Computed values

Experiment gives MgB2 (P6/mmm) a formation enthalpy of -55.66 kJ/mol (calorimetry). r2SCANh predicts that AlB2-type MgB2 [P6/mmm, #191] has a ΔHf of -0.17 eV atom⁻¹.
In experiments on PbTe (Fm-3m), the formation enthalpy is -73.2 kJ/mol, or -0.379 eV/atom (B1, 298 K). HSEsol gives rock-salt PbTe [Fm-3m, #225] a ΔHf of -0.45 eV atom⁻¹.
As measured, MoLi2O4 (R-3) has a formation enthalpy of -1521 kJ/mol (hexagonal). r2SCAN+D4 predicts that phenacite-type MoLi2O4 has a ΔHf of -2.34 eV atom⁻¹.
Experiment gives AgInSe2 (I-42d) a formation enthalpy of -241.8 kJ/mol, or -0.6265 eV/atom. LAK predicts that chalcopyrite AgInSe2 [I-42d] has a ΔHf of -0.62 eV atom⁻¹.
In experiments on NiTi (Pm-3m), the formation enthalpy is -15.9 kcal/mol, or -0.345 eV/atom (CsCl type, 298 K). DFT (PBEsol) predicts that B2 NiTi [Pm-3m, #221] has a ΔHf of -0.36 eV atom⁻¹.
DFT (PBE) gives orthorhombic LaTe3 [Cmcm, #63] a ΔHf of -1.07 eV atom⁻¹.
In experiments on FeTe2 (Pnnm), the formation enthalpy is -17.2 kcal/mol (298 K). HSE06, corrected for spin-orbit coupling gives marcasite FeTe2 [Pnnm] a ΔHf of -0.01 eV atom⁻¹.
DFT (r2SCAN) gives delafossite LaCuO2 [R-3m] a ΔHf of -2.50 eV atom⁻¹.
PBE+D3 gives orthorhombic SbSBr [Pnma, #62] a ΔHf of -0.48 eV atom⁻¹.
Experimentally, FePt3 (Pm-3m) has a formation enthalpy of -82.6 kJ/mol (give or take 0.024). MS2 predicts that L12 FePt3 [Pm-3m] has a ΔHf of -0.25 eV atom⁻¹.
Experiment gives BaSe (Fm-3m) a formation enthalpy of -364 kJ/mol (cubic). vdW-DF2 gives rock-salt BaSe a ΔHf of -2.22 eV atom⁻¹.
BLYP gives cubic GaMnFe2 [Fm-3m, #225] a ΔHf of 0.02 eV atom⁻¹.